Simulation summary

With r2SCAN+rVV10, we obtain for monoclinic CoGeNS2 (space group C2/m, #12) a calculated band gap of 0.47 eV. With a fit to the RPA's screening (on r2SCAN's bands), we obtain for Tl2Hg3Cd5Te9 (space group Cm) an inverse range of the screening of 1.12 Å⁻¹. With HSE06, we obtain for tetragonal MnGeSb2 (space group I-42d, #122) a calculated band gap of 1.05 eV. With r²SCAN, we obtain for triclinic Mg3TaO5 (space group P1, #1) an energy of formation of -2.93 eV/atom. With r²SCAN, we obtain for a (110) slab of monoclinic AgMg2Ga2NOF12 (space group Cm, #8) a surface energy of 0.56 J/m2. Calculations on BeGa2Te2 (space group Ibam) with r2SCAN+rVV10 yield a volume of 26.0 Å³/atom. With r²SCAN, we obtain for triclinic lithium iron(III) pyrophosphate (space group P-1, #2) a largest atomic moment of 3.75 μB, a magnetisation of 0.00 T and a lead of parallel spins over the best other order of -19 meV per magnetic atom. As measured, LiFeP2O7 (P21) has an ordered moment of 4.6 μB (for Fe, at 1.5 K). With r²SCAN, we obtain for monoclinic PtCrTe2 (space group C2/m, #12) a volume of 23.7 Å³/atom.